DFT results

Formula; Space group; System; experimental value; Functional; Remark; Result
LiFeO2; I41/amd; -; -; DFT-PBEsol; -; magnetic moment 0.7 μB/atom
delafossite copper indium oxide; -; under uniaxial strain of -0.5% in the [11̄00] direction; unstrained CuInO2 (R-3m): a = 3.292, c = 17.388 Å (diffraction); DFT-PBEsol; -; "lattice constant a 3.299 Å; lattice constant c 17.33 Å; density 6.395 g/cm³; mean distance to the nearest neighbour 1.914 Å; shortest distance from O to its first shell of neighbours 1.825 Å; longest distance from O to its first shell of neighbours 1.825 Å"
monoclinic HfNb₂TiO₈ (hafnium niobium titanium oxide); P2/m; -; -; SCAN; -; magnetic moment 0.2 μB/atom
tetragonal Ti₄CrPt₃ intermetallic; P4/mmm; -; -; DFT-PBEsol; -; density of states within about 0.2 eV of the Fermi level 1.039 states/eV per atom
cubic titanium trialuminide; -; under biaxial strain of +1.5% in the (001) plane; -; WC; -; "reflectance at 589 nm 52.15 %; refractive index at 589 nm 3.224; extinction coefficient at 589 nm 3.018; refractive index at 193 nm 0.635; extinction coefficient at 193 nm 3.010"
monoclinic Ta₂NbS₄ (tantalum niobium sulfide); Pm; -; -; optPBE-vdW; -; formation energy -1.1 eV/atom
rhombohedral LaCuO₃; -; under biaxial strain of +1% in the (0001) plane; -; v2-sregTM; -; density of states within about 0.2 eV of the Fermi level 0.270 states/eV per atom
rhombohedral B₃Al₅As₃Sb₅; R3m; -; -; DFT-PBEsol; -; volume 23 Å³/atom
orthorhombic MoCo₂B₄ (molybdenum cobalt boride); Immm; -; volume = 8.34 Å³/atom (diffraction); DFT-PBEsol; -; volume 8 Å³/atom
Mn5Fe2Co7; P4/mmm; -; -; DFT-PBEsol; -; volume 11 Å³/atom
orthorhombic C₂N₂S₂Se; Pnma; under 1 GPa; -; r2SCAN+D3(BJ); -; hole mass (harmonic mean over directions) 1.941 m_e
TiTaNb3; Fmm2; -; -; DFT-r2SCAN; -; volume 18 Å³/atom
Ga2NP; Cm; -; -; HSE03; -; calculated band gap 0.6 eV
triclinic C₅H₇N₁₁O₆; P1̄; under 0.5 GPa; C5H7N11O6 (P-1) at ambient pressure: volume = 9.97 Å³/atom (150 K, diffraction); rVV10; -; volume 10 Å³/atom
orthorhombic Ta₄FeCu₃ intermetallic; Pmmm; in the Hf₄FeCu₃ lattice; -; DFT-PBEsol; -; "mean distance to the nearest neighbour 2.690 Å; mean distance from the Ta site to its first shell of neighbours 2.892 Å"
hexagonal LiBa₂AgAs₂ (lithium barium silver arsenide); P6̄m2; -; -; DFT-PBEsol; -; volume 26 Å³/atom
tetragonal NiCo₂Ga₃ intermetallic; P4/mmm; -; -; DFT-PBEsol; -; "density 9.191 g/cm³; mean distance to the nearest neighbour 2.468 Å; lattice constant a 2.784 Å; lattice constant c 8.992 Å; mean distance from the Ni site to its 12 nearest neighbours 2.591 Å"
tetragonal YCo₂P₂ (yttrium cobalt phosphide); I4/mmm; -; -; HSE12s; -; "density of states within about 0.2 eV of the Fermi level 0.282 states/eV per atom; spin polarisation near the Fermi level -46.21 %; largest spin moment on one atom 1.441 μB"
tetragonal Mg₄MnSTe₄; I4̄; -; -; LAK; doubtful; hole mass (harmonic mean over directions) 0.657 m_e
orthorhombic Fe₄Ni₅Pt intermetallic; Amm2; -; -; DFT-HSE06; doubtful: it includes the strain energy of another functional's geometry; formation energy -0.2 eV/atom
rhombohedral diyttrium carbide; R3̄m; -; volume = 22.71 Å³/atom (diffraction); vdW-DF-cx+U; -; volume 22 Å³/atom
cubic IrPb₂ intermetallic; Fm3̄m; -; -; DFT-r2SCAN; -; "density of states within about 0.2 eV of the Fermi level 0.385 states/eV per atom; mean Fermi velocity 8.152 10⁵ m/s; shear modulus (Hill average) 27.41 GPa; Young's modulus (Hill average) 75.15 GPa; elastic constant C11 148.7 GPa; elastic constant C12 70.88 GPa"
orthorhombic potassium peroxide; Cmce; under uniaxial strain of -1.5% in the [100] direction; -; DFT-PBEsol; -; "energy relative to the unstrained cell 0.811 meV/atom; uniaxial stress, positive in tension -0.824 GPa"
chalcopyrite cadmium germanium arsenide; -; under biaxial strain of -2.4% in the (100) plane; unstrained CdGeAs2 (I-42d): band gap = 0.53 eV (0 K); B3LYP; doubtful: the gap is so narrow that the bands may be crossed or inverted; calculated smallest direct gap 0.096 eV